RhPt (space group #123) by rSCAN => volume 15 Å³ per atom
Sc₃RuPt₂ (space group #123) by vdW-DF2 => volume 19 Å³ per atom
KAgC2 (space group P4/mmm), -2.25% biaxial strain in the (110) plane by hybrid DFT (HSE06) => volume 24 Å³ per atom
ZnAl₂SnO₆ (space group #164), (0001) in-plane biaxial strain of +1.6% by vdW-DF2 => volume 12 Å³ per atom
Li2O (space group P42/mnm) by DFT (r2SCAN) => volume 9 Å³ per atom; vs experiment: Li2O (Fm-3m): volume 8.19 Å³/atom (diffraction)
ordered Sn₀.₂Ge₀.₇Si₀.₁ (space group #44) by hybrid DFT (HSE06) => volume 25 Å³ per atom
Pd3B2 (space group R-3c) by DFT (PBEsol) => volume 12 Å³ per atom
Ba₂BN₂Cl (space group #166) by SG4 => volume 24 Å³ per atom
Cs₂ZnSiTe₄ (space group #121) by r2SCAN+SOC => volume 38 Å³ per atom
K₂GeF₂Cl₄ (space group #139) by DFT (r2SCAN) => volume 23 Å³ per atom
LaGaSe₂ (space group #4), (001) in-plane biaxial strain of +2% by MACE-MPA-0 (machine-learned potential) => volume 26 Å³ per atom
Ba₂HfTiRh₂Sb₄ (space group #21) by hybrid DFT (HSE06) => volume 26 Å³ per atom
CaAl2O4 (space group P21/m) by rMS-RPBEl => volume 11 Å³ per atom; vs experiment: CaAl2O4 (P21/c): volume 12.73 Å³/atom (diffraction)
ordered Ba₀.₂Sr₀.₈ (space group #166) by OFR2 => volume 55 Å³ per atom
Ba₄AsSe₂Cl (space group #10) by DFT (r2SCAN) => volume 37 Å³ per atom
HfNbCu (space group P4/nmm) by hybrid DFT (HSE06) => volume 17 Å³ per atom
V2Mo3 (space group R-3m) by vdW-DF-cx => volume 15 Å³ per atom
CoMn₈ (space group #139) by DFT (PBEsol) (remark: not the ground state; doubtful) => volume 10 Å³ per atom
CoAgSn₄ (space group #123) by DFT (r2SCAN) => volume 22 Å³ per atom
MgPbSnS₃ (space group #156) by DFT-LDA => volume 22 Å³ per atom
Ga₂BAlN₃As (space group #6) by DFT (PBEsol) => volume 12 Å³ per atom
elemental bromine (space group #166) by rVV10 => volume 34 Å³ per atom; vs experiment: Br (Cmce): volume 32.57 Å³/atom (123 K, diffraction)
LaRu₂B₂ (space group #139) by rMS-RPBEl => volume 16 Å³ per atom
PtSn₄ (space group #68) by hybrid DFT (HSE06) => volume 24 Å³ per atom; vs experiment: volume 23.39 Å³/atom (diffraction)
Rb3K3TeS2Se3 (space group R3), -0.75% uniaxial strain along [1-100] by PET-OMat-S (machine-learned potential) => volume 38 Å³ per atom
Cu₂CdSnSe₃Te (space group #8), (010) in-plane biaxial strain of -1.5% by optB88-vdW => volume 26 Å³ per atom
Rb₃CuI₂ (space group #71) by MACE-MPA-0 (machine-learned potential) => volume 49 Å³ per atom
Sr₃ZnMg₃Si₂ (space group #189) by revTPSS => volume 26 Å³ per atom
BaCaSn (space group #2) by BEEF-vdW (remark: doubtful: it relaxed to a cell whose proportions differ from the given one's by over 8%) => volume 40 Å³ per atom
La2Rh4NiPdB2 (space group I4/mmm), -1.5% uniaxial strain along [001] by DFT (PBEsol) => volume 15 Å³ per atom
ordered Cd₀.₅Zn₀.₅Se (space group #115), (001) in-plane biaxial strain of +1% by DFT-LDA => volume 24 Å³ per atom
CaAg₂ (space group #74), (010) in-plane biaxial strain of -3% by BEEF-vdW => volume 24 Å³ per atom; vs experiment: unstrained CaAg2 (Imma): volume 23.05 Å³/atom (diffraction)